Simulation summary

| Crystal | Space group | Case | Functional | Remark | Result | measured |
|---|---|---|---|---|---|---|
| CaP₄(010) slab | P2₁/c, #14 | 10.3 Å film | r2SCAN | - | theoretical minimum direct band gap 1.188 eV | - |
| ScBiO3 | P21/c | - | HSEsol+SOC | - | theoretical minimum direct band gap 3.767 eV | - |
| ordered Mg₀.₅Hg₀.₅Te | I4̄2d, #122 | - | HISS | - | theoretical minimum direct band gap 1.897 eV; orientationally averaged effective hole mass (harmonic average) 0.287 m₀ | - |
| InGa2AlP4 | P3m1 | (11-20) surface, 7.8 Å film | HSE06 | - | theoretical minimum direct band gap 2.627 eV | - |
| K₂AgVS₄(010) slab | Fddd, #70 | 9.6 Å film | HSE06 | - | theoretical minimum direct band gap 1.667 eV | - |
| chalcopyrite CdSnSb₂(110) slab | - | 13.8 Å film | HSE06 | - | theoretical minimum direct band gap 0.920 eV | - |
| SrYCuSe₃(001) slab | P2₁/m, #11 | 8.7 Å film | HSE06 | - | theoretical minimum direct band gap 2.281 eV | - |
| ZrSe₂I₂ | C2/m, #12 | 2D slab, 3 layers | r²SCAN+D3(BJ) | doubtful: the cell may not be fully relaxed | theoretical minimum direct band gap 1.474 eV | - |
| LaYO₄(010) slab | Cm, #8 | 7.9 Å film | HISS | - | theoretical minimum direct band gap 4.791 eV | - |
| Ca₂AuO₂Br | R3̄m, #166 | - | GW (G₀W₀@PBE) | - | theoretical minimum direct band gap 4.171 eV | - |
| Cs₂RbAsF₆(110) slab | Fm3̄m, #225 | 13.3 Å film | HSE06 | - | theoretical minimum direct band gap 5.177 eV | - |
| BaO | P63/mmc | (10-10) surface, 11.7 Å film | r2SCAN | - | theoretical minimum direct band gap 2.177 eV | bulk BaO (NaCl type, Fm-3m): smallest direct gap = 3.98 eV (single crystal, 2 K, direct gap at X point) |
| Na₂BaSiSe₄(100) slab | I4̄2m, #121 | 3.7 Å film | HSE12s | - | theoretical minimum direct band gap 2.639 eV | - |
| double perovskite LiLa₂SbO₆(010) slab | - | 8.6 Å film | HSEsol+SOC | - | theoretical minimum direct band gap 4.030 eV | - |
| Pb₂O₃(001) slab | P2₁/c, #14 | 14.4 Å film | HISS | - | theoretical minimum direct band gap 2.445 eV | - |
| Mg₂ZnS₂Se(110) slab | Cmc2₁, #36 | 12.0 Å film | r²SCAN+D3(BJ)-ATM+SOC | - | theoretical minimum direct band gap 3.469 eV | - |
| HfSn₄S₉Se | Cm, #8 | - | rVV10 | - | theoretical minimum direct band gap 0.577 eV | - |
| InGa₃N₂Sb₂(010) slab | Cm, #8 | 5.7 Å film | rev-vdW-DF2 | - | theoretical minimum direct band gap 0.700 eV | - |
| BiSbSe2Te | R3m | sheet, 1 layer | rev-vdW-DF2 | - | theoretical minimum direct band gap 1.201 eV | bulk BiSbSe2Te (tetradymite solid solution, R-3m): band gap = 0.3 eV (77 K, scanning tunneling spectroscopy) |
| KLaS₂(112̄0) slab | R3̄m, #166 | 10.6 Å film | r2SCAN | - | theoretical minimum direct band gap 2.553 eV | - |
| ordered In₁.₅Al₀.₅O₃(112̄0) slab | P6̄m2, #187 | 5.1 Å film | HISS | - | theoretical minimum direct band gap 3.417 eV | - |
| Al₂TeSe₄(100) slab | I4/m, #87 | 11.2 Å film | MGGAC | - | theoretical minimum direct band gap 1.862 eV | - |
| Hf₂N₂Se(112̄0) slab | P6₃/mmc, #194 | 7.2 Å film | MS-PBEl | - | theoretical minimum direct band gap 1.817 eV | - |
| ordered CaS₀.₈Se₀.₂(110) slab | C2/m, #12 | 7.6 Å film | HSE06 | - | theoretical minimum direct band gap 2.988 eV | - |